Simulation summary

We ran r2SCAN+rVV10 on NiAgAl2 (space group Fm-3m) and found that its electronic density of states near the Fermi level (within about 0.4 eV) is 0.254 states/eV per atom and its formation energy referenced to the Pm3̄m phases of NiAl and AgAl is 40.55 meV atom⁻¹.

When undoped YVO4 (I41/amd) is measured, the optical gap is 3.7 eV (powder, 295 K, inflection point of the photoluminescence excitation edge). We ran HSE06 on Se substituting for V in YVO4 (space group I41/amd) (1 in 6) and found that its calculated widest DOS gap near the Fermi level EF is 2.653 eV, its calculated energy gap between occupied and unoccupied states is 1.191 eV, its cell spin magnetic moment is 1 Bohr magnetons and its largest single-site spin moment (m_max) is 0.178 Bohr magnetons.

When V₃Ga₂N (space group No. 213) is calculated with PBEsol+DMFT, the max. long-lived d moment (PM state) is 0.233 Bohr magnetons and the largest instantaneous d-shell moment m_inst is 1.843 Bohr magnetons.

We ran r²SCAN on a Mg_Sn center (next to 4 Si) in ordered Si₀.₅Ge₀.₂₅Sn₀.₂₅ (space group No. 1) (1 in every 8 substituted) (remark: doubtful) and found that its calculated energy gap between occupied and unoccupied states is 0.293 eV.

When a S_Cu (q = 0) center in Cu₂Cr₃SbS₈ (space group No. 166) (supercell size: 28 atoms, reference: pure elements) is calculated with r²SCAN, the ΔEf is 2.99 eV.

We ran WC on Y₃RhAgPdGa₃ (space group No. 174) (remark: doubtful: it includes the strain energy of another functional's geometry) and found that its formation energy referenced to the P6̄2m phases of Y₃RhPd₂Ga₃ and Y₃RhAg₂Ga₃ is -2.853 meV atom⁻¹.

We ran r2SCAN+D3(BJ) on a Sb_Te center (site 2 of 3) in ordered HfS₀.₅Te₁.₅ (space group No. 6) (1 in every 12 substituted) and found that its substitutional energy is 1.67 eV.

We ran PET-MAD-S 1.6 (machine-learned potential) on a La_Y center in YRhSb (space group No. 216) (1 in every 8 substituted) and found that its substitutional energy is 0.00 eV.

We ran HSE06+D3(BJ) on ordered Hf₀.₇₅Zr₀.₂₅S₁.₂₅Te₀.₇₅ (space group No. 6) and found that its calculated energy gap between occupied and unoccupied states is 0.000 eV.

We ran HISS on Zn substituting for Ni (10-fold site) in VNi5In (space group P4/mmm) (1 in 20) and found that its electronic density of states near the Fermi level (within about 0.4 eV) is 0.457 states/eV per atom.

When a sheet of SnAt2 (space group P63mc) (2 layers) is calculated with TASK, the ionisation energy is 5.48 eV.

We ran r2SCAN+rVV10 on the CoPS(001) surface (space group No. 14) (13.3 Å thick) and found that its electron affinity is 5.00 eV.